Y4RuCu2Zn (R-3m), Cd substituting for Cu, 1 in 8 by mBEEF (remark: doubtful: it includes the strain energy of another functional's geometry) -> ΔE_sub -0.2 eV
ScHf2ZrN4 (P2/m) by r²SCAN -> length of lattice vector a 5.551 Å, cell length b 3.201 Å, c 5.556 Å
monoclinic SrPt4Sb6 (C2/c, no. 15) by r²SCAN -> atomic volume 25 Å3/atom
rhombohedral CaNiO3 (R-3c, no. 167) by r²SCAN -> formation energy per atom -1.8 eV/atom
tetragonal VCo2Ga3 (P4/mmm, no. 123) by HSE06 -> electronic DOS in a window of about ±0.2 eV centered on the Fermi energy 0.274 states/eV per atom
orthorhombic TaCo2B4 (001) surface (Immm, no. 71), 12.4 Å thick film by r2SCAN+rVV10 -> work function φ 5.1 eV
orthorhombic Au3Al2 (Pnma, no. 62) by PET-OMat-S (machine-learned potential) (remark: without LO-TO splitting) -> ω_max(Γ) 310 1/cm
SrMg2P2O8 (P-3), (10-11) surface, 7.8 Å film by r²SCAN -> surface energy σ 0.5 J/m²
orthorhombic Pt3Au (110) surface (Pmmm, no. 47), 11.4 Å thick film by r²SCAN -> electronic DOS in a window of about ±0.2 eV centered on the Fermi energy 1.482 states/eV per atom
tetragonal BaPd2P4 (100) surface (I4/mmm, no. 139), 6.8 Å thick film by r2SCAN+rVV10 -> theoretical VBM–CBM gap 0.0 eV
monoclinic Sc3TiNi3Pd (C2/c, no. 15) by PET-OMat-S (machine-learned potential) -> bulk modulus B_0 114 GPa
CaF2-type cobalt disilicide, Ir_Co, 1-in-8 replacement by HSE06 -> electronic DOS in a window of about ±0.4 eV centered on the Fermi energy 0.263 states/eV per atom
tetragonal AgAl3 (110) surface (P4/nmm, no. 129), 10.2 Å thick film by PBEsol -> electronic DOS in a window of about ±0.2 eV centered on the Fermi energy 0.492 states/eV per atom
tetragonal K2NiCl4 (I4/mmm, no. 139) by r2SCAN+rVV10 -> maximum spin magnetic moment on a single atom 1.671 Bohr magnetons
hexagonal Zr3Co2PtAl3 (10-10) surface (P-62m, no. 189), 12.0 Å thick film by HSE03 -> electronic DOS in a window of about ±0.2 eV centered on the Fermi energy 0.600 states/eV per atom
trigonal Si3GeSn2 (P3m1, no. 156) by r²SCAN -> length of lattice vector a 4.103 Å, c 20.62 Å
Al4Co4Ni4CuAg3 (Immm) by PBEsol -> D_calc 8.210 g/cm3, mean NN distance 2.483 Å, length of lattice vector a 6.620 Å, cell length b 7.639 Å, c 7.724 Å, mean bond length at the Cu site for 12-fold coordination 2.546 Å
rhombohedral ordered Cd0.8Zn0.2S0.8Te0.2 (R3m, no. 160) by r²SCAN -> atomic volume 26 Å3/atom
monoclinic Li2CaI4 (110) surface (C2/m, no. 12), 13.0 Å thick film by LDA -> ionization energy 6.7 eV
rhombohedral Ba5CaSi12 (R3m, no. 160), dopant pair: middle by HSE06 (remark: doubtful: it includes the strain energy of another functional's geometry) -> energy change ΔE on forming the pair from isolated defects -0.018 eV
zincblende indium monophosphide by LDA -> atomic volume 25 Å3/atom [experiment: volume 25.03 Å³/atom (diffraction)]
orthorhombic KLi2Sb (Pmmn, no. 59) by HSE06 -> theoretical lowest direct bandgap 1.473 eV, reciprocal of the direction-averaged inverse hole effective mass 0.368 m₀
trigonal ordered Mg0.25Cd0.5Zn0.25Se (P3m1, no. 156) by r²SCAN -> formation energy per atom -0.9 eV/atom
tetragonal zircon bismuth vanadium tetraoxide (I41/amd, no. 141) by PBEsol -> atomic volume 14 Å3/atom [experiment: volume 14.63 Å³/atom (diffraction)]
tetragonal NbCo2Al3 (P4/mmm, no. 123) by r²SCAN -> theoretical VBM–CBM gap 0.0 eV
tetragonal La2Au3Al4Ge (P-4m2, no. 115), La_i×, supercell size: 30 atoms, reference: pure elements by PBEsol -> E_form 3.4 eV
tetragonal K2TeI4 (I4/mmm, no. 139), V_K×, supercell size: 28 atoms, reference: pure elements by PBEsol+D3 -> E_form 3.8 eV
rhombohedral Nb3WC4 (R-3m, no. 166), Ta_W, 1-in-4 replacement by HSE06 -> ΔE_sub -2.0 eV
tetragonal La3ScSn12 (P4/mmm, no. 123) by r²SCAN -> electronic DOS in a window of about ±0.4 eV centered on the Fermi energy 0.531 states/eV per atom
Fe3As (P63/mmc) by BEEF-vdW -> magnetization M 1.9 Bohr magnetons per atom
monoclinic LaPrSc2Pt4Ge4 (C2/m, no. 12) by MACE-MPA-0 (machine-learned potential) -> aggregate shear-wave velocity V_S 2.014 km s⁻¹, elastic-constant Debye temperature T_D 246.6 K
trigonal ordered La3MnIn0.5Ga0.5S7 (P3, no. 143) by PBEsol (remark: not the ground state; doubtful: the gap is so narrow that the bands may be inverted) -> reciprocal of the direction-averaged inverse hole effective mass 2.886 m₀